Computed values

Calculations on Sn₂Ag₃Ni₃ in Pmm2, #25 with PET-OMat-S (machine-learned potential) (remark: without LO-TO splitting) yield an ω_max(Γ) of 199 cm⁻¹.
With PBE+D3(BJ), we obtain for SnSSe in P2/m (+3% uniaxial strain along [001]) (remark: without LO-TO splitting) an ω_max(Γ) of 295 cm⁻¹.
Calculations on AlYO₃ in Imma, #74 (+0.75% uniaxial strain along [001]) with PBEsol (remark: without LO-TO splitting) yield an ω_max(Γ) of 755 cm⁻¹.
With PBEsol, we obtain for rock-salt CuO (at 16 GPa) (remark: without LO-TO splitting) an ω_max(Γ) of 439 cm⁻¹. As measured, CuO (monoclinic tenorite, C2/c) at ambient pressure has a highest zone-centre phonon of 633.5 cm⁻¹ (powder, in situ Raman).
Calculations on cubic TiC (at 9 GPa) with PBEsol (remark: without LO-TO splitting) yield an ω_max(Γ) of 573 cm⁻¹.
Calculations on trigonal Te in P3₁21, #152 (+1.2% biaxial strain in the (0001) plane) with LDA (remark: without LO-TO splitting) yield an ω_max(Γ) of 128 cm⁻¹. Experimentally, unstrained Te (P3121) has a highest zone-centre phonon of 141.2 cm⁻¹ (powder, Raman).
Calculations on Sr2RuO2S2 in I4/mmm with MACE-MPA-0 (machine-learned potential) (remark: without LO-TO splitting) yield an ω_max(Γ) of 347 cm⁻¹.
With PET-OMat-S (machine-learned potential), we obtain for GaInNAs in R3m, #160 (remark: without LO-TO splitting) an ω_max(Γ) of 259 cm⁻¹.
With rigid-ion Morse (force field), we obtain for Ti2Sn3O10 in P-421m (remark: without LO-TO splitting) an ω_max(Γ) of 882 cm⁻¹.
With PET-OMat-S+D3(BJ) (machine-learned potential), we obtain for AlIrRuTi in P4mm, #99 (at 6 GPa) (remark: without LO-TO splitting) an ω_max(Γ) of 433 cm⁻¹.
Calculations on Pt₂Nb in Immm, #71 with MACE-MPA-0 (machine-learned potential) (remark: without LO-TO splitting) yield an ω_max(Γ) of 177 cm⁻¹.
Calculations on GeSb₂S₂Te₂ in R3m, #160 with LDA (remark: without LO-TO splitting) yield an ω_max(Γ) of 239 cm⁻¹.
Calculations on AlGaInAs₃ in P3m1, #156 with PBE (remark: without LO-TO splitting) yield an ω_max(Γ) of 348 cm⁻¹.
Calculations on nitratine (NaNO₃) in R3̄c, #167 (-2.4% biaxial strain in the (0001) plane) with PBEsol (remark: without LO-TO splitting) yield an ω_max(Γ) of 1415 cm⁻¹. In the lab, NaNO3 (R-3c) shows a highest zone-centre phonon of 1384 cm⁻¹ (powder, film, micro-Raman).
With PBEsol, we obtain for TiO2 in Fd-3m (+1.2% biaxial strain in the (001) plane) (remark: without LO-TO splitting) an ω_max(Γ) of 982 cm⁻¹. Experiment gives unstrained TiO2 (rutile, P42/mnm) a highest zone-centre phonon of 826 cm⁻¹ (single crystal, B2g mode).
Calculations on BAlNAs in Pmc2₁, #26 with MACE-MPA-0 (machine-learned potential) (remark: without LO-TO splitting) yield an ω_max(Γ) of 695 cm⁻¹.